Calculated properties

crystal & space group & system & lab value & method & remark & result \\
\hline
Cr2Si & P-3m1 & -2.4% biaxial strain in the (11-20) plane, other dimensions held & - & PBE & doubtful & density of states within about 0.2 eV of the Fermi level 0.856 states/eV per atom; spin polarisation near the Fermi level -18.03 %; largest spin moment on one atom 1.221 μB; energy relative to the unstrained cell 19.35 meV/atom; mean in-plane stress, positive in tension -11.27 GPa \\
rock-salt VC & Fm-3m & at 3 GPa & VC (Fm-3m) at ambient pressure: volume = 9.14 Å³/atom (diffraction) & RPBE & - & volume 9.0 Å³/atom \\
Ni$_6$Pd & Immm & +1.6% (010) biaxial strain, out-of-plane dimension fixed & - & PBEsol & - & density of states within about 0.2 eV of the Fermi level 1.696 states/eV per atom; spin polarisation near the Fermi level -80.48 %; largest spin moment on one atom 0.681 μB; energy relative to the unstrained cell 7.652 meV/atom; mean in-plane stress, positive in tension 6.904 GPa \\
GaAsP$_2$ & - & 2D sheet, uniaxially strained by +1.5% along a shortest lattice vector, transverse dimensions unchanged & - & PBEsol & doubtful & ionization energy 5.59 eV \\
Sn$_2$ZrPb$_3$O$_9$ & P4/mmm & - & - & LDA & - & density 9.005 g/cm³; mean distance to the nearest neighbour 2.190 Å; lattice constant a 4.077 Å; lattice constant c 12.14 Å; mean distance from the Sn site to its 6 nearest neighbours 2.028 Å \\
Hf$_3$Na$_2$Cl$_8$ & R-3m & - & - & PBE & - & volume 22.7 Å³/atom \\
Na$_{3}$ScAs$_{2}$ & Cmmm & under an applied pressure of 4 GPa & - & PBEsol & - & density of states within about 0.2 eV of the Fermi level 0.325 states/eV per atom \\
TaZrPb$_2$O$_6$ & P4/mmm & - & - & PBEsol & - & density of states within about 0.2 eV of the Fermi level 0.435 states/eV per atom \\
In$_{2}$GaAlSb$_{4}$ & #6 & - & - & PET-OMAD-S (machine-learned potential) & - & energy of formation -0.09 eV/atom \\
MgCu2-type Ni$_2$Sc & - & - & - & PBEsol & - & density of states within about 0.2 eV of the Fermi level 0.779 states/eV per atom \\
Mn$_9$Ho$_2$B$_4$C$_2$ & P6/mmm & - & - & PBE & - & energy of formation -0.20 eV/atom \\
CuAl & Pm-3m & under 2 GPa & CuAl (C2/m) at ambient pressure: volume = 14.03 Å³/atom (diffraction) & PBE & - & volume 13.2 Å³/atom \\
zirconium nitride & P6$_3$/mmc & - & - & PBEsol+SOC & - & density of states within about 0.2 eV of the Fermi level 0.373 states/eV per atom; mean Fermi velocity 4.624 10⁵ m/s \\
manganese gallium nitride & P4/mmm & - & Mn3GaN (cubic, Pm-3m): ordered moment = 2.34 μB (for Mn, 4.2 K) & optB86b-vdW & not the ground state; doubtful: the cells may be in different spin or electronic states, so their differences needn't come from the stated change & density of states within about 0.4 eV of the Fermi level 0.956 states/eV per atom; largest spin moment on one atom 1.652 μB \\
B1 titanium carbide & - & under 7.5 GPa & - & GFN1-xTB (tight binding) & without LO-TO splitting & top optical phonon 409 cm-1 \\
ordered ZrSe$_{0.5}$Te$_{1.5}$ & P3m1 & - & - & PBE & - & density of states within about 0.2 eV of the Fermi level 0.298 states/eV per atom \\